Simulation summary

CeYNi₂P₂ (space group P-3m1, trigonal) was studied in r²SCAN, where its volume equals 17.3 Å³ per atom.
Within r²SCAN+rVV10, RbInGe₂Te₆ (space group P1, triclinic) is found to have a volume of 36.0 Å³ per atom.
Within optB86b-vdW, HgPdSe₂ (space group C2/m, monoclinic) is found to have a volume of 23.3 Å³ per atom.
Within r²SCAN+rVV10, alpha-BBO is found to have a volume of 13.8 Å³ per atom. As measured, BaB2O4 (R-3c) has a volume of 14.01 Å³/atom (298 K, diffraction).
Pb₄SiO₄Br₄ (space group P2₁/c, monoclinic) was studied in r²SCAN+rVV10, where its volume equals 23.3 Å³ per atom. In the lab, Pb4SiO4Br4 (P21/c) shows a volume of 23.57 Å³/atom (diffraction).
Within r²SCAN, CaNpF₆ (space group Pmn2₁, orthorhombic) is found to have a volume of 12.7 Å³ per atom.
AgF (silver fluoride) (space group R-3m, rhombohedral) was studied in r²SCAN, where its volume equals 14.3 Å³ per atom. In experiments on AgF (Fm-3m), the volume is 14.89 Å³/atom (diffraction).
AgAlSe₂ (silver aluminum selenide) (space group R-3m, rhombohedral) was studied in r²SCAN, where its volume equals 20.1 Å³ per atom. Experiment gives AgAlSe2 (I-42d) a volume of 23.83 Å³/atom (diffraction).
Within r²SCAN+rVV10, YSiTe3 (space group P21/c) is found to have a volume of 30.1 Å³ per atom.
Heusler CuAuZn₂ was studied in r²SCAN, where its volume equals 14.1 Å³ per atom. Experiment gives it a volume of 14.38 Å³/atom (diffraction).
Within r²SCAN+rVV10, NaRu₄P₄ (space group P4/nmm, tetragonal) is found to have a volume of 16.2 Å³ per atom.
Tl2TiCl5 (space group Cmmm) was studied in r²SCAN, where its volume equals 29.9 Å³ per atom.